First-principles data

When Cu2O2Sr (I41/amd) (+1.5% biaxial strain parallel to (110)) is calculated with GW (G0W0 from r2SCAN), the calculated E_g (direct) is 2.411 eV. In experiments on unstrained Cu2O2Sr (I41/amd), the band gap is 3.3 eV. We ran DSH on CoKO2 (P63/mmc) and found that its calculated E_g (direct) is 5.873 eV. We ran B3LYP on GaO3Sc (R3m) and found that its calculated E_g (direct) is 3.982 eV. When BiLi9Sb2 (Immm) (+1.5% biaxial (001) strain at constant perpendicular cell length) is calculated with DFT (LDA), the calculated E_g (direct) is 0.735 eV. We ran hybrid DFT (HSE06) on SSe2Zn3 (P3m1) and found that its calculated E_g (direct) is 2.555 eV and its harmonic average of the effective mass of holes over crystal directions is 0.408 m_0. When AgBaN (C2/c) (uniaxial [010] strain of +2.4%) is calculated with PBE0, the calculated E_g (direct) is 1.879 eV. When HI3 (P21/m) is calculated with MVS, the calculated E_g (direct) is 0.918 eV. We ran SCAN on Ca3Hf2Se7 (I4/mmm) and found that its calculated E_g (direct) is 0.809 eV. When yavapaiite-type BaO8P2Zr is calculated with hybrid DFT (HSE06), the calculated E_g (direct) is 6.264 eV. When Se3SnTh (P21/m) is calculated with hybrid DFT (HSE06), the calculated E_g (direct) is 1.372 eV. When baddeleyite O2Ti is calculated with DD-RSH-CAM, the calculated E_g (direct) is 4.854 eV. Experiment gives O2Ti (anatase, I41/amd) a smallest direct gap of 3.98 eV (experiment quoted from earlier work). When CdMgSeTe (Pmn21) is calculated with SCAN, the calculated E_g (direct) is 1.578 eV.